Compound  Symmetry  Case  Functional  Result  lab value
Sr2ZrCN4  C2/m  -  PET-MAD-S 1.6 (machine-learned potential)  lowest optical phonon at the zone centre (negative if imaginary) -951.4 cm⁻¹  -
AlBN2  P-6m2  -  HSE  theoretical band gap 3.65 eV  -
Fe3Si  Pm-3n  -  GGA-PBEsol  net magnetic moment 1.58 μB/atom  Fe3Si (Fm-3m): saturation moment per atom = 1.2 μB (saturation magnetization)
IrV3O6  R3m  +1.5% biaxial strain in the (0001) plane  GGA-PBE  lattice constant a 6.168 Å; lattice constant c 19.04 Å; density 3.502 g/cm³; mean distance to the nearest neighbour 1.776 Å; shortest distance from O to its first shell of neighbours 1.714 Å; longest distance from O to its first shell of neighbours 1.851 Å  -
monoclinic GeSi₇  Cm  in the unit cell of SnSi₇  GGA-PBEsol  mean distance to the nearest neighbour 2.401 Å; mean distance from the Ge site to its 4 nearest neighbours 2.438 Å  -
tetragonal PbSrTi₂O₆  P4/mmm  -  SCAN  theoretical band gap 2.31 eV  Pb0.5Sr0.5TiO3 (alloy): optical gap = 3.55 eV (film)
TaTiN2  Imm2  +3% biaxial strain in the (010) plane  GGA-PBEsol  theoretical band gap 0.00 eV  -
trigonal Ti₂VCN₂  P-3m1  [0001] axis strained uniaxially by -1.6%  GFN1-xTB (tight binding)  energy relative to the unstrained cell 2.061 meV/atom; uniaxial stress, positive in tension -4.917 GPa  -